Calculated properties

We ran DFT-r2SCAN on C at the Σ19 (116)[1-10] STGB in bcc Mo (X_Mo substitutional at the GB, distance to GB plane 2.5 Å, one X atom per 0.61 nm²) (remark: this method missed its lab check) and found that its energy change on moving the solute from an interstitial site in bulk Mo to the segregation site is -1.07 eV.
When gaseous LiMe⁻ (doublet, anion of: methyllithium) is calculated with ωB97X-D3(BJ) (remark: more diffuse functions might bind the anion more), the Li partial atomic charge (Hirshfeld) is -0.36 e, the Hirshfeld (stockholder) charge of the coordinated methyl group is -0.63 e, the Hirshfeld spin density on Li is 0.96 and the Hirshfeld spin population of the methyl group is 0.04.
We ran DFT-r2SCAN on an In atom (bonded to 6 O; 2.88 Å from the defect) at interstitial H (charge -1; as a hydroxyl; nearest metals In at 2.4 Å, In at 2.5 Å, In at 2.6 Å, Ga at 2.9 Å and In at 2.9 Å) in a-InGaO (In:Ga = 3:1) (remark: not checked against measurements; a learned potential made the glass; it may ionize in a larger cell; metals trap two of the electrons, and in HSE06 such forms are almost never as stable as charge +1; without the cell's charged background, about 0.2 eV higher per unit of positive charge; with the core hole its sign may differ) and found that its initial-state chemical shift of the In 1s binding energy from its mean in the defect-free film is -0.25 eV and its In 1s binding energy shift without final-state effects, relative to the same atom in the absence of the defect is 0.02 eV.
We ran ωB97M-V//ωB97X-D3(BJ) on gaseous SiF3(thf) (name: trifluoro(tetrahydrofuran)silicon) (remark: not checked against measurements) and found that its EA_ad (anion is a loosely bound fragment complex) is 2.51 eV.
When the P_C–C_i pair in 4H-SiC (4H polytype, charge +1, C1 symmetry, local vibrational mode: the 2nd highest of 2) is calculated with HSE06 at r²SCAN's lattice (remark: may lie within the host's longitudinal optical band), the harmonic frequency ω is 975 cm⁻¹.
We ran transition-state theory on ωB97M-V//r²SCAN+rVV10 on (benzene)(1,3-cyclohexadiene)ruthenium adsorbed on AlN(0001) with every outermost Al atom capped, 75% by NH2 and 25% by NH3 (lateral cell area: 1.00 nm²) (remark: not checked against measurements; the polar slab has an unscreened field) and found that its Arrhenius Ea for molecular desorption at 250 °C is 0.63 eV, its log10 of the rate constant for non-dissociative desorption in s⁻¹ at 150 °C is 9.7, its log10 of the rate constant for non-dissociative desorption in s⁻¹ at 250 °C is 11.2, its log10 of the rate constant for non-dissociative desorption in s⁻¹ at 350 °C is 12.1 and its log10 of the rate constant for non-dissociative desorption in s⁻¹ at 450 °C is 12.8.
When the band of the bend of OH bonded to two Zr (the 4th highest in wavenumber of 4 such; one mode per cell) at the reacting site after the step O-H* + MoO2Cl2 → O-MoO2Cl* + HCl on hydroxylated (-111) face of monoclinic-phase ZrO2 with bridge-bonded OH at an areal density of 4.5 nm⁻² (lateral cell size 1.3 nm²) is calculated with DFT-PBEsol (remark: not checked against measurements; the product may have lower forms; rough, from few k-points), the integrated IR absorption intensity per cell, summed over both in-plane polarisations is 63 km/mol.
When slip by 1/3[-12-10] on (10-10) in CdS (P6_3mc, hexagonal) (slip plane in the smaller of the interplanar spacings, 1.20 Å) is calculated with DFT-r2SCAN (remark: not checked against measurements), the unstable stacking fault energy γ_usf with relaxation only normal to the slip plane is 983 mJ/m², the position of the unstable stacking fault as a fraction of the slip vector (normal relaxation only) is 0.5 and the peak restoring shear stress from the GSFE curve, normal-only relaxation is 11.52 GPa.
Experimentally, GdAlO3 (Pnma) has an optical gap of 7.08 eV (host exciton energy). We ran HSE06 on r²SCAN+rVV10 geometries on GdAlO3 perovskite (Pnma) (remark: 4f levels left out) and found that its theoretical energy band gap is 6.9 eV.
When the dissociation of adsorbed NH into adsorbed H and N on Rh(111) with 4.0 preadsorbed C atoms per nm² (simulation cell of 1.01 nm² in the surface plane) is calculated with rev-vdW-DF2 (remark: this method missed its lab check on clean surfaces' barriers; the layer rearranges into a higher form than its reference, and a lower one may exist), the forward barrier Ea,fwd, referenced to the adsorbed reactant is 1.20 eV.
When layered hexagonal Al0.67Sc0.33N doped with 16.7 cat% B, held flat (in-plane lattice fixed to that of wurtzite (0001) at +1% biaxial strain, one Al24Sc16B8N48 special quasirandom structure) is calculated with HSE06 on r²SCAN+rVV10 geometries (remark: this method missed its lab check), the theoretical energy band gap (counting any defect levels) is 2.8 eV.
When the gas-phase ion-pair formation e⁻ + GaMe2(NHtBu) → GaMe2⁻ + NHtBu⁺ (rearranged) + e⁻ is calculated with r²SCAN-D4//ωB97X-D3(BJ) (remark: not checked against measurements), the thermochemical onset at 0 K is 7.62 eV.
When the transition state of the gas-phase ligand exchange RuF5 + AlH3 → RuHF4 + AlH2F (quartet path) is calculated with ωB97X-D3(BJ), the breaking Ru–F bond length is 1.88 angstrom, the breaking-bond Ru-F MBO is 0.63, the breaking Al–H bond length is 1.59 angstrom, the breaking-bond Al-H MBO is 0.95, the interatomic distance R(Ru-H) of the incipient bond is 3.72 angstrom and the Mayer bond order of the incipient Ru···H bond is 0.00.
When the reaction Y* + 3 F* + 2 pyridine(g) → Y vacancy + YF3(py)2(g) (py = pyridine) at a top Y atom (originally bonded to 8 F) on (010) surface of YF3 (lateral cell area of 1.66 nm²) is calculated with ωB97M-V//r²SCAN+rVV10 (remark: not checked against measurements), the overall reaction energy, normalized per atom removed is 4.09 eV.
We ran r²SCAN+rVV10 on a free-standing (110) slab of tetragonal (P42/nmc) HfO2 with 6 cation layers (orientation given for a 3.6 × 3.6 × 5.2 Å bulk cell, each surface with 2 NH in place of 2 O per 26 Å²) (remark: the same calculation in HSE06 missed its lab check; it may have no barrier to the lower form; sensitive to the arrangement of H; only metastable; the k-mesh can miss a band edge) and found that its ionization energy from the bulk VBM averaged over both surfaces is 6.55 eV.
We ran r²SCAN+rVV10 on Al in place of Hf at the head-to-tail 90° domain wall on (011) in polar orthorhombic (Pca21) Hf0.5Zr0.5O2 (a twin that exchanges b and c, by the operation (a,c,b), cations ordered in planes that alternate along a, charge -1, defect at (0, 0, 0) of the non-polar parent's cell, one defect per 75 Å² of wall) and found that its minimum Al bond length at the lowest-energy domain-wall site is 1.92 angstrom, its net atomic charge of Al from Bader analysis, most stable site at the DW is 2.60 e, its minimum bond length at Al in the domain where the defect is lowest in energy is 1.91 angstrom and its Bader charge on Al in the energetically favoured domain is 2.60 e.
We ran HISS on a-Al2O3/a-Si3N4 interface with a nearby nitrogen vacancy (site with 2 Al and 2 Si neighbors in amorphous Si3N4, 0.2 Å away from interface 2, electron chemical potential at the a-Si3N4 VBM, with respect to N2 molecules) (remark: one site in one model; the defect moves or rebonds away from this site; includes a wider rearrangement of the stack; not checked against measurements) and found that its formation energy of the +2 charge state is 0.70 eV.
When the reaction Si-O + H2O → Si-OH + H-O of one molecule with one Si-O bond in amorphous Hf2Si2O5N2 (at one 1.59 Å bond picked as typical, with the attacked Si bonded to 4 O, and the leaving O to 1 Si and 1 Hf at an angle of 129° to the bond) is calculated with rev-vdW-DF2 on r²SCAN+rVV10 geometries (remark: barely checked against measurements; a learned potential made the glass; other bonds change too; probably about 0.2 eV too low, to judge by coupled cluster on molecules; the search is unsure in glasses with a metal; includes the molecule's move from another atom, where it may react more easily; the attacked bond doesn't fully break), the activation energy Ea from the lowest-energy pre-reaction state at the bond is 1.34 eV.
When S-for-Se substitution in a freestanding monolayer of GaSe is calculated with DFT-HSE06 (remark: a lower bound, as the guest's own compounds aren't counted; not checked against measurements), the formation energy E_f of the neutral defect in the Ga-rich limit, relative to alpha-S is -1.52 eV and the formation energy E_f of the neutral defect in the Se-rich limit, relative to alpha-S is -0.10 eV.
We ran r²SCAN-D4/SMD//B3LYP-D4 on Ge–O bond cleavage in GeCl2(OH)-OGeH3 (a cluster model of GeO2) by H2O2 in aqueous solution with the reagent's O–O bond left intact (microsolvated by 3 extra waters, 1 mol/L etchant, associative route) (remark: this method missed its lab check; the change with temperature is unreliable) and found that its log10(k_Eyring/s⁻¹) per bond at 80 °C with 1 mol/L etchant is 4.0.
When CO2(ads) on a-SiO2, Si-CH3 site density 4.1 /nm² (0.69 intact molecules per nm²) is calculated with r²SCAN+rVV10 (remark: one small patch, and a learned potential made the glass; at best metastable, as a reacted form is lower in r2SCAN+rVV10), the shortest nonbonded distance from C of the adsorbed species to O of the substrate surface is 2.98 angstrom and the largest Δr(C–O) upon adsorption is 0.002 angstrom.
When gaseous SnMeF (name: fluoro(methyl)tin) is calculated with ωB97M-V//ωB97X-D3(BJ), the cation relaxation energy (E_relaxed − E_neutral geometry) is -0.25 eV and the anion relaxation energy (E_relaxed − E_neutral geometry) is -0.10 eV.
We ran DFT (LDA) on Pca2_1 Hf0.5Zr0.5O2:(Al,Ge) with 6.25% Al and 3.12% Ge on the cation sublattice and 1.56% charge-compensating V_O on the O sublattice (0 GPa, Zr15Hf14Al2GeO63 quasirandom supercell, single configuration) (remark: not checked against measurements) and found that its a-axis length is 5.184 angstrom, its b is 4.961 angstrom and its c-axis lattice constant is 5.002 angstrom.
When a single Mo adatom on bare MgO(100) is calculated with transition-state theory on rev-vdW-DF2 with r²SCAN+rVV10's prefactor (remark: the same calculation in r2SCAN+rVV10 missed its lab check on barriers; only a scale, as the barrier is under 3 kT), the jump rate per path along the easiest diffusion direction at 400 °C is 7.2e+10 s⁻¹.
We ran HSE06 on r²SCAN geometries on an ordered alloy with Sn on 1 of 16 Si sites in Si (Fd-3m, cubic) (neutral Si15Sn supercell, space group F-43m, uniaxial tension along [111], all other stress components relaxed) (remark: not checked against measurements; a rough estimate, from a coarse k-mesh; earlier instabilities weren't tested) and found that its theoretical tensile strength (estimated at the strain of the r2SCAN stress peak) is 20.8 GPa.
When the isolated neutral S–Te diatomic system (lowest electronic state found, relative to the separated-atom limit) is calculated with scalar-relativistic ωB97M-V (remark: not checked against measurements), the E_int at R = 1.3 Å is 43.02 eV, the E_int at R = 1.4 Å is 27.16 eV, the E_int at R = 1.5 Å is 16.12 eV, the E_int at R = 1.6 Å is 8.606 eV, the E_int at R = 1.8 Å is 0.389 eV and the E_int at R = 2 Å is -2.743 eV.
We ran B2GP-PLYP-D3(BJ)//ωB97X-D3(BJ) on vapor-phase FeBr2(CO)4 splitting into neutral FeBr2(CO)3 and CO fragments (remark: not checked against measurements; a ground state's spin is unsure) and found that its 0 K bond dissociation energy is 1.18 eV.
When an adlayer of atomic Cl on Si-terminated C49-TiSi2(021) (axes a < c < b) (1.36 nm² cell) is calculated with rev-vdW-DF2 (remark: not checked against measurements; the surface itself rearranges; at best metastable in rev-vdW-DF2; may be far too high, as forms that rebuild the surface were set aside), the mean energy of formation per adsorbate from Cl2(g) at 11.1 per nm² is -1.89 eV.
When [Ti(NH2O)(OH)(H2O)4]²⁺(aq) (distorted pentagonal bipyramidal, singlet, ligand bound by 1 O on N and 1 amine N; ligand, in any protonation state: hydroxylamine) is calculated with ωB97M-V/SMD//B3LYP-D4 with no outer waters, the Ti charge in Knizia's intrinsic atomic orbital scheme is 1.46 e, the partial charge of the coordinated NH2O group in the intrinsic atomic orbital basis is -0.05 e, the mean q_IAO per H₂O ligand is 0.21 e, the IAO fragment charge of the hydroxido ligand is -0.26 e and the partial charge on the most positive H atom from intrinsic atomic orbital analysis is 0.448 e.
We ran ωB97M-V/SMD//B3LYP-D4 on the formation of GeF4 and H2 from HF and GeHF3 in aqueous solution (pure water as a continuum only, non-dissociated solutes at 1 mol/L) (remark: checked against only a few measurements; the continuum hydrates HF too weakly) and found that its reaction Gibbs energy ΔrG at 25 °C is 13.6 kJ/mol and its electronic reaction energy is 18.1 kJ/mol.
We ran DFT-PBEsol on wz-BeO with a cation-site Mg concentration of 50% (0 GPa, Be24Mg24O48 quasirandom supercell, single configuration) (remark: the same calculation in HSE06 missed its lab check) and found that its theoretical energy band gap (counting any defect levels) is 4.3 eV.
When Mo(C6H6)2 adsorbed on amorphous Si3N4 with 4.3 NH2 and 4.3 NH per nm² (1.16 nm² cell) is calculated with ωB97M-V//r²SCAN+rVV10 (remark: not checked against measurements; a structure isn't fully relaxed; one patch of a glass that a learned potential made; the slab has a lower form), the adsorption energy of the intact molecule, negative when bound is -0.94 eV.